Computed values

PET-OMat-S (machine-learned potential) gives divanadium carbide in P-31m, No. 162 (remark: without LO-TO splitting) an ω_max(Γ) of 697 cm-1. MACE-MPA-0 (machine-learned potential) predicts that BaSrIn4O8 in P-31m, No. 162 has an atomic volume of 18.3 Å3/atom. PET-MAD-S 1.6 (machine-learned potential) gives In5GaAs3Bi3 in P3m1, No. 156 a heat of formation of -0.17 eV/atom. r²SCAN gives Heusler Co2MnGa ((111) biaxial strain, ε = +1%) (remark: without LO-TO splitting) an ω_max(Γ) of 278 cm-1. When Co2MnGa (Fm-3m) is measured, the highest zone-centre phonon is 260 cm⁻¹ (film, room-temperature infrared reflectance and transmittance). MACE-MPA-0 (machine-learned potential) gives SrIr2B2 in Fddd, No. 70 a heat of formation of -0.62 eV/atom. LDA gives LuH2Se2Cl in P2_1/m, No. 11 (remark: doubtful: it relaxed to a cell whose proportions differ from the given one's by over 8%) a direction-averaged hole mass mh (harmonic mean) of 0.528 m_0. PBEsol predicts that TiRuTe in F-43m, No. 216 (keeping the TiFeTe lattice) (remark: without LO-TO splitting) has an ω_max(Γ) of 305 cm-1. LDA predicts that InGaAl2SbAs3 in Cm, No. 8 (remark: doubtful: it includes the strain energy of another functional's geometry) has a heat of formation of -0.27 eV/atom. BEEF-vdW predicts that NiAg4Sn in C2/m has an atomic volume of 18.2 Å3/atom. MS1 gives Y3InS6 in R3, No. 146 a conduction-band effective mass of 0.94 m_0. PBEsol predicts that Ni2SnIn in P4/mmm, No. 123 (remark: without LO-TO splitting) has an ω_max(Γ) of 196 cm-1. TM gives Nb5CN4 in P-6m2, No. 187 (remark: doubtful: it includes the strain energy of another functional's geometry) a heat of formation of -1.10 eV/atom. G0W0+BSE gives H2HgNCl in Pmma (-1% uniaxial strain along [010]) an exciton binding energy (lowest direct state) of 0.571 eV and a refractive index at λ = 589 nm from the Bethe–Salpeter equation of 1.929. MS2 gives VPtS2Se2 in P3m1, No. 156 a net magnetization of 0.18 Bohr magnetons per atom. vdW-DF-cx predicts that Au4Ca4Bi3Sb in P-43m, No. 215 has an atomic volume of 27.0 Å3/atom. r²SCAN gives Na2MgHgF6 in R3, No. 146 (+1% [1-100] uniaxial strain, lateral dimensions fixed) an ε(0) of 6.5. PBEsol gives potassium aluminate in P-3m1, No. 164 a heat of formation of -2.40 eV/atom. As measured, KAlO2 (Pbca) has a formation enthalpy of -1141 kJ/mol, or -2.956 eV/atom (298 K). r²SCAN predicts that Pb3Ge5 in Amm2, No. 38 has an atomic volume of 29.5 Å3/atom. PBEsol gives Li2HgSe2 in I4/mmm, No. 139 a conduction-band effective mass of 0.22 m_0. HSE06 gives BaPb2Te3 in P-3m1, No. 164 a calculated band gap of 1.77 eV. r²SCAN gives TaRuRhAl in I-4m2, No. 119 a calculated band gap of 0.00 eV. PBEsol gives K3YI6 in R-3, No. 148 an elastic-constant Debye temperature TD of 95.11 K. PBEsol predicts that NbVF6 in I4/mmm, No. 139 has a density of states N(E) averaged over approximately EF ± 0.4 eV of 0.521 states/eV per atom, a shear modulus (VRH average) of 35.29 GPa, a polycrystalline Young's modulus (Hill) of 94.49 GPa, a largest atomic spin magnetic moment of 1.983 μ_B and a Poisson's ratio (Voigt–Reuss–Hill average) of 0.339. HSE06 predicts that WAlO4 in Cmmm (-1% biaxial strain in the (001) plane) has an atomic volume of 9.7 Å3/atom. When unstrained WAlO4 (C2/m) is measured, the volume is 9.78 Å³/atom (diffraction).